Computed values

According to r2SCAN+rVV10, the gallium chromium sulfide Ga2CrS4 (P-1) (T = 300 K) has a lattice contribution to the thermal conductivity along a within one grain of size 100 nm of 9.4 W/(m·K), a lattice thermal conductivity κL of an individual 100 nm crystallite along the b axis of 7.4 W/(m·K) and a κL along c in a single 100 nm grain of 0.74 W/(m·K).

At the r2SCAN+rVV10 level, ZnSr2SbP (Cmc2_1) shows a highest phonon frequency ω_max of 332 cm⁻¹, a highest zone-center longitudinal optical phonon frequency of 332 cm⁻¹, a first moment of the normalized phonon density of states of 138 cm⁻¹, a θD (from mean phonon frequency) of 264 K, a maximum phonon gap of 39 cm⁻¹ and a ZPE of 25.6 meV per atom.

According to r2SCAN + SOC, ScCuSi (Pnma) (remark: The undoped crystal's own electrons and holes change the coefficient by 10 μV/K or more up to 10²¹ per cm³ at 300 K, up to 10²¹ at 600 K and up to 10²¹ at 900 K, and the second set's often at heavier doping and lower temperature too. Those values hang on the overlap, and on giving electrons and holes the same relaxation time. r2SCAN can close a real gap. HSE06 gives these bands no gap) has an intrinsic σ/τ along c at 300 K of 110 ×10¹⁸ per Ω m s, an intrinsic σ/τ along c at 600 K of 120 ×10¹⁸ per Ω m s and an intrinsic σ/τ along c at 900 K of 130 ×10¹⁸ per Ω m s.

According to r2SCAN+U, the nickel palladium fluoride Ni2PdF6 (P-31m) (T = 600 K) has a cubic force at classical thermal amplitudes (% of harmonic) of 29, a percent of heat-carrying phonon scattering due to four-phonon processes of 12 and a percentage of lattice thermal conductivity from wave-like tunnelling of 8.

At the HSE06 + SOC level, electrons in RbAlAs2O7 (P-1) shows a peak τ-scaled power factor σS²/τ at 300 K of 2.8 ×10¹⁰ W/(m K² s), a peak τ-scaled power factor σS²/τ at 600 K of 7.8 ×10¹⁰ W/(m K² s) and a peak τ-scaled power factor σS²/τ at 900 K of 14 ×10¹⁰ W/(m K² s).

At the r2SCAN+U level, the scandium vanadium oxide Sc2V3O8 (P-1) shows a √⟨u_a²⟩ of O at 298 K of 0.072 Å, a square root of the b-axis mean-square displacement of O at 298 K of 0.077 Å and a root-mean-square displacement of oxygen along the c axis at 298 K of 0.071 Å.

At the r2SCAN+rVV10 level, copper germanate (CuGeO3) (C2/m) (remark: without LO-TO splitting) shows a highest optical phonon frequency at Γ of 806 cm⁻¹. When CuGeO3 (orthorhombic, Pmma) is measured, the highest zone-centre phonon is 880 cm⁻¹ (powder, 300 K, FT-Raman spectroscopy).

At the DFT (r2SCAN) level, BeSiAsP (Cc) shows a F_vib(50 K) of 64 meV per atom, a F_vib(100 K) of 62 meV per atom, a F_vib(200 K) of 54 meV per atom, a F_vib(298 K) of 38 meV per atom, a F_vib(600 K) of -49 meV per atom and a F_vib(1000 K) of -219 meV per atom.

At the DFT (r2SCAN) level, rutile-type magnesium hydride shows a root-mean-square displacement of magnesium along the c axis at 298 K of 0.083 Å, a root mean square atomic displacement (Mg, ⊥ c, 298 K) of 0.102 Å, a root-mean-square displacement of hydrogen along the c axis at 298 K of 0.140 Å and a root mean square atomic displacement (H, ⊥ c, 298 K) of 0.160 Å.

According to r2SCAN + SOC, electrons in Zr2TeS3 (C2/m) (remark: The undoped crystal's own electrons and holes change the coefficient by 10 μV/K or more up to 10¹⁹ per cm³ at 300 K, up to 10²⁰ at 600 K and up to 10²¹ at 900 K, and the second set's often at heavier doping and lower temperature too. Those values, of which some even have their sign reversed, hang on the gap, and on giving electrons and holes the same relaxation time. r2SCAN usually makes a gap too narrow. HSE06 gives these bands a gap of 0.39 eV) has a max. power factor/τ (Seebeck magnitude ≥ 100 μV/K, T = 300 K) of 14 ×10¹⁰ W/(m K² s).

At the DFT (r2SCAN) level, the cesium silver hydride CsAgH2 (I-42d) shows a F_vib(50 K) of 68 meV per atom, a F_vib(100 K) of 62 meV per atom, a F_vib(200 K) of 39 meV per atom, a F_vib(298 K) of 9 meV per atom, a F_vib(600 K) of -122 meV per atom and a F_vib(1000 K) of -349 meV per atom.

According to r2SCAN + SOC, AuYBaTe2Se (Cmcm) (remark: The undoped crystal's own electrons and holes change the coefficient by 10 μV/K or more up to 10¹⁸ per cm³ at 900 K, and the second set's often at heavier doping and lower temperature too. Those values hang on the gap, and on giving electrons and holes the same relaxation time. r2SCAN usually makes a gap too narrow. HSE06 gives these bands a gap of 1.18 eV) has an intrinsic carrier concentration at 600 K of 6.2e+15 per cm³ and an intrinsic carrier concentration at 900 K of 2.3e+17 per cm³.

At the DFT (r2SCAN) level, the lithium technetium oxide Li5TcO6 (C2/m) (T = 300 K) shows an upper cut-off frequency enclosing 50% of the integrated spectral thermal conductivity κ(ω) for 100 nm grains of 108 cm⁻¹ and an upper cut-off frequency enclosing 90% of the integrated spectral thermal conductivity κ(ω) for 100 nm grains of 346 cm⁻¹.

According to PBEsol+U, the barium manganese phosphide BaMn2P2 (I4/mmm) (remark: without LO-TO splitting) has a highest optical phonon frequency at Γ of 291 cm⁻¹.

According to DFT (r2SCAN), the silver copper zinc fluoride AgCuZnF6 (P-31c) has an Ag-projected ⟨ωph⟩ of 105 cm⁻¹, a Cu-projected ⟨ωph⟩ of 262 cm⁻¹, a Zn-projected ⟨ωph⟩ of 181 cm⁻¹ and a F-projected ⟨ωph⟩ of 274 cm⁻¹.

At the PBEsol + SOC level, the Sc-Au compound ScAu4 (I4/m) shows an ωp of 4.4 eV, an rms Fermi velocity of 0.67 ×10⁶ m/s, a ħω_ln of 11 meV, a ħω̄_2 of 15 meV, a λ⟨ω²⟩ of 40 meV² and an energy below which phonons contribute 50% of the EPC constant λ of 9.9 meV.